When tetragonal NaAgGa2S4 (space group I-4, tetragonal) is calculated with LDA, the V/N is 21.1 Å3/atom.

We ran PBEsol on trigonal MgCdZn2O4 (space group P3m1, trigonal) and found that its single-crystal elastic constant C13 is 97.43 GPa, its single-crystal elastic constant C33 is 192.2 GPa, its single-crystal elastic constant C44 is 24.87 GPa, its VRH Poisson's ratio is 0.383, its longitudinal sound velocity v_l (polycrystalline) is 5.548 km/s and its aggregate shear-wave velocity V_S is 2.416 km/s.

We ran PBEsol on orthorhombic HgZn3Se3Te (space group Pmm2, orthorhombic) and found that its reciprocal of the direction-averaged inverse hole effective mass is 0.109 m_0, its G_H is 22.92 GPa, its Hill-averaged Young's modulus is 60.67 GPa, its VRH Poisson's ratio is 0.323 and its longitudinal sound velocity v_l (polycrystalline) is 3.745 km/s.

When zinc-blende HgSe (space group F-43m, cubic) is calculated with TM, the V/N is 29.3 Å3/atom. Experimentally, HgSe (F-43m) has a volume of 28.07 Å³/atom (diffraction).

When tetragonal LaLu2Cu (space group P4mm, tetragonal) is calculated with r2SCAN, the V/N is 26.7 Å3/atom.

When FeSi-type PdAl ((001) in-plane biaxial strain of +1%) is calculated with MEAM (force field), the V/N is 13.7 Å3/atom.

When hexagonal HfMoB4 (space group P6/mmm, hexagonal) is calculated with PBEsol+DMFT, the calculated E_g is 0.00 eV.

When scheelite-type BaMoO4 (space group I41/a) (+2.4% uniaxial strain along [100]) is calculated with DD-r2SCANH, the calculated direct gap E_g,dir is 7.002 eV. When unstrained BaMoO4 (I41/a) is measured, the band gap is 4.43 eV (Urbach fit of absorption edge).

When cubic AgLa (space group Pm-3m, cubic) is calculated with PET-OMAD-S (machine-learned potential), the V/N is 26.7 Å3/atom. As measured, it has a volume of 26.58 Å³/atom (diffraction).

When NiSb2 (space group Fm-3m) is calculated with SevenNet-l3i5 (machine-learned potential), the softest optical mode frequency at q = 0 (negative if unstable) is -61.91 1/cm.

When monoclinic Ag3BiTe4 (space group C2/m, monoclinic) is calculated with PET-OMAD-S (machine-learned potential), the V/N is 26.1 Å3/atom.

We ran PBEsol on tetragonal ScGaN2 (space group P4/nmm, tetragonal) and found that its V/N is 10.4 Å3/atom.

We ran MACE-MPA-0 (machine-learned potential) on Mg3BN3 (space group P4/mmm) (+2% biaxial strain in the (001) plane) and found that its elastic strain energy is 5.249 meV/atom and its average in-plane normal stress (+ tensile, − compressive) is 3.785 GPa.

We ran PBEsol on Na3LiSr2O4 (space group Cm) (-2% biaxial strain in the (100) plane) and found that its calculated E_g is 2.82 eV.

We ran mTASK on InScO3 (space group Imma) (on the lattice of YScO3) and found that its calculated direct gap E_g,dir is 2.646 eV.

We ran r2SCAN-L on rhombohedral Sr3Be3SbAs2H3 (space group R3, rhombohedral) and found that its electron band mass is 0.54 m_0.